1. RuNiSi in F4̄3m, No. 216: DFT-r2SCAN compression modulus 210 GPa
2. Zn5S3SeTe in Imm2: rSCAN (remark: doubtful) direction-averaged hole mass mh (harmonic mean) 0.490 m₀
3. cubic LAO, under uniaxial strain of -1.5% in the [110] direction: WC me* 0.54 m₀
4. InBN₂ in P3m1, No. 156, keeping the GaBN₂ lattice: AM05 me* 0.37 m₀
5. MgAg₃ in Pm3̄m, No. 221, keeping the MgPd₃ lattice: SCAN near-Fermi-level density of states (DOS, window half-width ≈ 0.2 eV) 0.247 states/eV per atom, mean Fermi velocity ⟨vF⟩ 12.79 10⁵ m/s
6. ScGaAlN₃ in I4mm, No. 107, (001) biaxial strain, ε = -3%: MS2 cell volume per atom 9 A^3/atom
7. GaAlO3 in R3c, +3% uniaxial strain along [0001]: GLLB-SC calculated direct band gap 6.246 eV [measured: GaAlO3 (alloy, R-3c): band gap = 6.45 eV (film, XPS energy-loss onset)]
8. ordered Cd₀.₅Zn₀.₅SnO₂ in Imm2, No. 44, pressure: 6 GPa: r2SCAN+D3(BJ) distance from Zn to its farthest first-shell neighbor 2.003 Å, relative volume change -11.74 %
9. LaBi2FeO6 in R3: PET-OMat-S (machine-learned potential) stiffness matrix element C11 137.7 GPa, stiffness matrix element C12 114.8 GPa, stiffness matrix element C13 50.47 GPa, stiffness matrix element C33 99.05 GPa, stiffness matrix element C44 25.10 GPa
10. Al3GaAs4 in P-43m, -0.75% biaxial strain in the (111) plane: revPBE+D3(BJ) cell volume per atom 22 A^3/atom
11. CsCu4S3 in P4/mmm, on the lattice of RbCu4S3: DFT-PBE calculated bandgap energy 0.0 eV
12. molybdenum diselenide (MoSe₂), nanosheet, uniaxial ΔL/L0 = +2.4% along the in-plane direction orthogonal to a shortest lattice vector: DFT (LDA) E_vac − E_CBM 3.9 eV